First-principles data

- Nb₃IrNi₂ (P4/mmm, No. 123): HSE06 hybrid DFT density of states within about 0.4 eV of the Fermi level 0.673 states/eV per atom
- ordered Mg₀.₇₅Zn₀.₂₅O (Pm3̄m, No. 221): DFT (PBEsol) calculated band gap 2.19 eV
- Ba₂MgZnAl (Cm, No. 8): HSE06 hybrid DFT volume 33.1 Å³/atom
- PdPbF₆ (R3̄m, No. 166): DFT-LDA mean electron mass 0.58 m_e
- Zr₄MgSiC₂ (P6̄m2, No. 187): SevenNet-0 (machine-learned potential) bulk modulus 102 GPa
- Ba₂YAuO₆ (Fm3̄m, No. 225): MACE-MPA-0 (machine-learned potential) shear modulus (Hill average) 58.91 GPa, Young's modulus (Hill average) 153.4 GPa, elastic constant C11 243.1 GPa, elastic constant C12 72.40 GPa, elastic constant C44 45.80 GPa, Poisson's ratio (Hill average) 0.302
- SrMoO4 (I41/amd): r2SCAN meta-GGA density 4.089 g/cm³, mean distance to the nearest neighbour 1.893 Å, lattice constant a 7.677 Å, lattice constant c 6.824 Å, mean distance from the Sr site to its 8 nearest neighbours 2.615 Å; vs experiment: SrMoO4 (I41/a): density = 4.662 g/cm³ (298 K)
- MnFe5P (P4/mmm): DFT (PBEsol) (remark: doubtful) calculated band gap 0.00 eV
- CoCuIn3 (P3m1), +2% biaxial strain in the (11-20) plane: SevenNet-0 (machine-learned potential) volume 18.9 Å³/atom
- Hg₃SSe₂ (I4̄m2, No. 119), in the Cd₃SSe₂ lattice: DFT-LDA calculated band gap 0.00 eV
- MgCuGaSe3 (Cm): HSE06 hybrid DFT calculated band gap 1.35 eV
- Ni₂AuIn₃ (Cmmm, No. 65): MACE-MPA-0 (machine-learned potential) volume 19.4 Å³/atom
- RhCuAl₂ (Fm3̄m, No. 225): r2SCAN meta-GGA energy of formation -0.67 eV/atom
- BaIn₂Ga₂ (I4/mmm, No. 139), at a pressure of 2 GPa: HSEsol+SOC lowest optical phonon at the zone centre (negative if imaginary) 27.59 cm⁻¹
- YIn₂ScN₄ (Pm, No. 6), in the YIn₂GaN₄ lattice: r2SCAN meta-GGA lowest optical phonon at the zone centre (negative if imaginary) 79.37 cm⁻¹
- Pd2Cl5F3 (Cm): r2SCAN meta-GGA energy of formation -0.77 eV/atom
- Sn7Ge (Cm), at 4 GPa: DFT (PBEsol) lowest optical phonon at the zone centre (negative if imaginary) 13.67 cm⁻¹
- L12 PtAu₃: PET-OMAD-S (machine-learned potential) volume 16.4 Å³/atom
- Ti₄ZrN₄ (I4/m, No. 87): r2SCAN meta-GGA bulk modulus 242 GPa
- Na₅InO₄ (C2/m, No. 12): HSE06 hybrid DFT calculated band gap 2.08 eV
- Mn₃HgTe₄ (Pm, No. 6): SevenNet-l3i5 (machine-learned potential) (remark: not the ground state) energy of formation -0.13 eV/atom
- ZrRhPdCu (Pmmm, No. 47), in the ZrRhPdAu lattice: PET-OMat-S (machine-learned potential) lowest optical phonon at the zone centre (negative if imaginary) 111.6 cm⁻¹
- In3Au6BiSb2 (P1): HISS+SOC (remark: doubtful: it includes the strain energy of another functional's geometry) energy of mixing from InAu2Sb and InAu2Bi in the Pm structure 1.916 meV/atom
- LaFeAl₄Ge₂ (R3̄m, No. 166): DFT (PBEsol) energy of formation -0.35 eV/atom
- V (Im-3m), -0.75% uniaxial strain along [111]: r2SCAN meta-GGA (remark: doubtful: the average over energy may be far from the value at the Fermi level itself, and can even change the other way) density of states within about 0.2 eV of the Fermi level 1.685 states/eV per atom
- Ba₃Lu₄O₉ (R32, No. 155), biaxially strained by -1% in the (0001) plane: r2SCAN meta-GGA lowest optical phonon at the zone centre (negative if imaginary) 21.79 cm⁻¹, mean electronic relative permittivity 4.044, long-wavelength refractive index (mean over directions) 2.011, birefringence (extraordinary less ordinary index) 0.052
- rhombohedral KNbO3 (R3m), +1% biaxial strain in the (11-20) plane: r2SCAN meta-GGA (remark: without LO-TO splitting) top optical phonon 602 cm-1; vs experiment: unstrained KNbO3 (R3m): highest zone-centre phonon = 600 cm⁻¹ (A1(TO) frequency)
- Ca₃Al (P4/mmm, No. 123), in the Ca₃Mg lattice: vdW-DF3-opt1 (remark: doubtful) density of states within about 0.2 eV of the Fermi level 1.392 states/eV per atom
- HfTiNb2Ge2 (I4mm): r2SCAN+SOC energy of formation -0.63 eV/atom
- Ti₂InN (R3m, No. 160), in the Hf₂InN lattice: r2SCAN meta-GGA density of states within about 0.2 eV of the Fermi level 0.595 states/eV per atom, mean Fermi velocity 2.841 10⁵ m/s
- Ga7AlS8 (P3m1), -1% uniaxial strain along [11-20]: r2SCAN+D3(BJ) lattice constant a 3.574 Å, lattice constant c 31.19 Å, density 3.738 g/cm³, mean distance to the nearest neighbour 2.317 Å, shortest distance from S to its first shell of neighbours 2.300 Å, longest distance from S to its first shell of neighbours 2.331 Å
- VRuGe (P-6m2): PET-MAD-S 1.6 (machine-learned potential) bulk modulus 196 GPa